At the EAM (force field) level, hcp silver (remark: without LO-TO splitting) shows a highest optical phonon frequency at Γ of 169 1/cm.
Experimentally, Si0.5Ge0.5 (diamond-type random alloy, Fd-3m) has a highest zone-centre phonon of 490 cm⁻¹ (film, 300 K, Raman scattering). At the PBE level, Ge1 Si1 (space group Pmma, no. 51) (applied [010]–[100] shear of +3.6%) (remark: without LO-TO splitting) shows a highest optical phonon frequency at Γ of 467 1/cm.
At the PBE level, Co3Pd (space group Imm2) (no spin) shows a V/N of 11.7 Å³/atom.
At the optB88-vdW level, Ga2 N3 Y1 (space group Immm, no. 71) shows an enthalpy of formation of -0.71 eV per atom.
Experimentally, unstrained BaTiO3 (cubic perovskite, Pm-3m) has a density of 6 g/cm³. According to PBEsol, cubic barium titanate (space group Pm3̄m, no. 221) (uniaxial strain ∥ [110]: +1.5%) has a theoretical density of 6.082 g/cm^3, an average distance from each atom to its closest neighbor of 2.156 angstrom, a shortest center-to-vertex distance in the O coordination polyhedron of 1.983 angstrom, a distance from oxygen to the furthest atom in its first coordination sphere of 2.004 angstrom and an average lateral strain of -0.330 %.
At the r2SCAN level, N4 Sc3 Ti1 (space group Pm3̄m, no. 221) shows a V/N of 10.8 Å³/atom.
At the PBEsol level, C1 Ge2 Sn1 Zr2 (space group P3m1, no. 156) shows an electronic DOS in a window of about ±0.4 eV centered on the Fermi energy of 0.539 states/eV per atom.
According to PBE, Mg10 Pb1 Zn1 (space group P6̄2m, no. 189) has an enthalpy of formation of 0.00 eV per atom.
At the PBEsol level, a 2D form of Hf1 S2 Se2 Zr1 (-2% in-plane biaxial strain) shows a strain energy of 9.558 meV/atom and a mean normal membrane stress (tension positive) of -1.941 N/m.
According to HSE06@PBE, Ba1 Ga1 La1 O4 (space group I4mm, no. 107) (uniaxial strain ∥ [001]: +1.5%) has a calculated lowest direct band-gap energy E_dir of 4.769 eV.
At the rVV10 level, Be4SeTe3 (space group P-4m2) (remark: doubtful: it includes the strain energy of another functional's geometry) shows an enthalpy of formation of -0.40 eV per atom.
At the SevenNet-0 (machine-learned potential) level, C2 Hf1 O8 Zr1 (space group I4̄m2, no. 119) (remark: without LO-TO splitting) shows a highest optical phonon frequency at Γ of 912 1/cm.
At the PBEsol level, Ba1 Cr1 Sb2 (space group I4/mmm, no. 139) (uniaxial strain ∥ [001]: -0.75%) shows an average lateral strain of 0.271 %.
According to HSE06, Fe1 Ga1 In1 O4 (space group R3m, no. 160) (remark: not the ground state) has a net magnetization of 0.60 μ_B/atom.
At the rev-vdW-DF2 level, C3 Pb2 Si3 Sn2 (space group P3m1, no. 156) shows an electronic DOS in a window of about ±0.2 eV centered on the Fermi energy of 0.323 states/eV per atom.
At the LDA level, Ge1 Os4 Si3 (space group R3, no. 146) shows a CBM effective mass of 1.73 mₑ.
According to EAM (force field), Ag2 Al1 Cu1 (space group P4/mmm, no. 123) has a lowest q = 0 optical phonon frequency ν_opt (minus sign if imaginary) of 108.2 1/cm.
At the PBEsol level, Al2 C4 Nb3 Ti3 (space group P3m1, no. 156) ((0001) in-plane biaxial strain of +0.5%) shows an out-of-plane strain ε_⊥ for the (0001) orientation of -0.365 %.
At the PET-OMAD-S (machine-learned potential) level, Al1 As3 Ga3 P1 (space group Cm, no. 8) shows a V/N of 22.1 Å³/atom.
According to SCAN, Al2AsP (space group P-4m2) has a calculated E_g of 1.56 eV.
According to WC, Ga1 N2 Y1 (space group R3̄m, no. 166) has a CBM effective mass of 0.40 mₑ.
According to PET-OMat-S (machine-learned potential), Al2 As1 Sb1 (space group R3m, no. 160) ((0001) in-plane biaxial strain of -0.8%) (remark: without LO-TO splitting) has a highest optical phonon frequency at Γ of 351 1/cm.
According to PBEsol, FePtNi (space group I4mm) has an average Fermi velocity of 2.893 10⁵ m/s and a largest atomic spin magnetic moment of 2.970 Bohr magnetons.
According to Stillinger-Weber (force field), Cd1 Hg1 S1 Te1 (space group Pmm2, no. 25) ((001) in-plane biaxial strain of -1%) has a strain energy of 1.063 meV/atom and a mean in-plane stress (negative in compression) of -0.584 GPa.